Calculated properties

formula & symmetry & system & functional & mean atomic volume [Å^3/atom] & lab value \\
\hline
GeSiC2 & P-6m2 & under uniaxial strain of +1% in the [11-20] direction & r²SCAN+rVV10 & 15.2 & - \\
Ti2PdCu & P4/mmm & - & HSE06 & 15.0 & - \\
MgScSe2 & P4/mmm & - & LDA & 19.5 & - \\
antifluorite dimagnesium carbide & - & -1.5% (001) biaxial strain & BLYP & 13.3 & - \\
Ru4Zn2SnGe & P4/mmm & - & r2SCAN & 14.1 & - \\
OsTlOCl4 & C2/m & - & r²SCAN+rVV10 & 21.5 & - \\
SrF2 & P-62m & - & LDA & 13.6 & SrF2 (Fm-3m): volume = 16.26 Å³/atom (diffraction) \\
Hg3ZnS2Te2 & Pmm2 & - & BEEF-vdW & 30.7 & - \\
Cd3ZnSe4 & R3m & - & PBEsol & 26.6 & - \\
CaCdAsH & P6_3mc & - & optB88-vdW & 20.7 & - \\
Pt5Ag & P4/mmm & - & HSE06 & 15.5 & - \\
BaZnGa2Al & I-4m2 & - & MS-PBEl & 22.4 & - \\